Calculated properties

r2SCAN+rVV10 predicts that MgGeTa2Mo2O12 [Cmmm] has a bulk modulus K of 238 GPa.
r2SCAN gives Mn2Co5Ir13 [P3m1] a bulk modulus K of 277 GPa.
PBEsol predicts that Rh2TlAs2 [I4/mmm] has a bulk modulus K of 65 GPa.
r2SCAN gives Yb6Nb13C18 [R-3] a bulk modulus K of 232 GPa.
r2SCAN predicts that Pd2In3 [P-3m1] has a bulk modulus K of 106 GPa.
r2SCAN predicts that Co2ZrO6 [Pbcn] has a bulk modulus K of 235 GPa.
r2SCAN predicts that Ta4WC4 [P4/nmm] has a bulk modulus K of 330 GPa.
As measured, CoSi (P213) has a bulk modulus of 207 GPa. PBEsol predicts that FeSi-type CoSi has a bulk modulus K of 242 GPa.
r2SCAN+rVV10 predicts that ordered In0.75Al0.25Sb [P-43m] has a bulk modulus K of 49 GPa.
r2SCAN gives LiTi3O2 [P63/mmc] a bulk modulus K of 132 GPa.
r2SCAN gives Y3AmGe3 [R3c] a bulk modulus K of 65 GPa.
r2SCAN+rVV10 predicts that Y2Ge2SCl [P4/nmm] has a bulk modulus K of 80 GPa.
r2SCAN+rVV10 predicts that Ti4Sb2Se3S8 [P3] has a bulk modulus K of 25 GPa.
r2SCAN gives TlTaO4 [P2/c] a bulk modulus K of 156 GPa.
r2SCAN gives UZrC2 [R-3m] a bulk modulus K of 167 GPa.
r2SCAN+rVV10 gives Ba5As3O [I4/mcm] a bulk modulus K of 34 GPa.
r2SCAN predicts that Na4CuCl5 [C2/m] has a bulk modulus K of 20 GPa.
r2SCAN+U gives AlTi15O32 [Cmmm] a bulk modulus K of 233 GPa.
r2SCAN gives AgPd2GaSe4 [Pmmn] a bulk modulus K of 62 GPa.
r2SCAN+rVV10 predicts that Ba3PbSe4 [Pm-3m] has a bulk modulus K of 43 GPa.
r2SCAN+rVV10 predicts that LiMg3IrPtGa2 [P-4m2] has a bulk modulus K of 113 GPa.
r2SCAN predicts that Na2CoN [P-3m1] has a bulk modulus K of 56 GPa.
r2SCAN predicts that RhZr2Te6 [R-3m] has a bulk modulus K of 23 GPa.
r2SCAN predicts that ScHf2NbGe8 [Imm2] has a bulk modulus K of 115 GPa.
r2SCAN+rVV10 gives Cs2CaP2S6 [P21/c] a bulk modulus K of 18 GPa.
r2SCAN+rVV10 predicts that SnGeClF3 [P213] has a bulk modulus K of 25 GPa.
r2SCAN+U predicts that Cs16Li16Co7O28(CO4) [P1] has a bulk modulus K of 42 GPa.
r2SCAN gives cubic K2Sn2O3 a bulk modulus K of 27 GPa.
r2SCAN predicts that Ce2Rh2O7 [Fd-3m] has a bulk modulus K of 213 GPa.
r2SCAN gives Mo3Ge2Si4 [I4/mmm] a bulk modulus K of 202 GPa.
r2SCAN predicts that ZrCoNi4 [F-43m] has a bulk modulus K of 194 GPa.
r2SCAN gives Sc5Th2Zr3C2N8 [Cm] a bulk modulus K of 179 GPa.